First-principles data

r²SCAN+rVV10 gives YScC (P21/m) a scandium site moment of 0.04 Bohr magnetons. DFT-r2SCAN predicts that CaCrNiAs2 (I-4m2) has a chromium site moment of 2.61 Bohr magnetons, a nickel site moment of -0.56 Bohr magnetons and an arsenic site moment of -0.14 Bohr magnetons. DFT-r2SCAN predicts that Cu3MgFe2O8 (R-3m) has a copper site moment of -0.80 Bohr magnetons and an iron site moment of 3.49 Bohr magnetons. r²SCAN+rVV10 gives Ba2Ni2Si (R-3m) a barium site moment of 0.06 Bohr magnetons and a nickel site moment of 0.08 Bohr magnetons. DFT-r2SCAN predicts that Ag6MnF12 (R-3) has a silver site moment of -0.22 Bohr magnetons and a manganese site moment of 2.51 Bohr magnetons. r²SCAN+rVV10 predicts that CrSeI (Cmcm) has a chromium site moment of 2.93 Bohr magnetons, a selenium site moment of -0.15 Bohr magnetons and an iodine site moment of -0.03 Bohr magnetons. r²SCAN+rVV10 predicts that NiTeF2 (P2/c) has a nickel site moment of 1.72 Bohr magnetons and a fluorine site moment of 0.11 Bohr magnetons. DFT-r2SCAN predicts that double perovskite Ca2FeReO6 has an iron site moment of 3.73 Bohr magnetons and a rhenium site moment of -0.70 Bohr magnetons. Experimentally, it has an ordered moment of 4.2 μB (monoclinic double perovskite, low-temperature phase 2, for Fe, 2 K, neutron powder diffraction) and an ordered moment of -0.81 μB (monoclinic double perovskite, low-temperature phase 1, for Re, 2 K, neutron powder diffraction). r²SCAN+U+rVV10 gives PuVBr6 (C2/m) a plutonium site moment of 4.37 Bohr magnetons and a vanadium site moment of 2.31 Bohr magnetons. DFT-r2SCAN predicts that Ba3FeIr2O9 (P63/mmc) has an iron site moment of 3.80 Bohr magnetons and an iridium site moment of 0.73 Bohr magnetons. r²SCAN+rVV10 predicts that Pt2CrS6 (C2/m) has a chromium site moment of 2.60 Bohr magnetons. DFT-r2SCAN gives MgNi2O4 (I41/a) a nickel site moment of 0.84 Bohr magnetons and an oxygen site moment of 0.06 Bohr magnetons.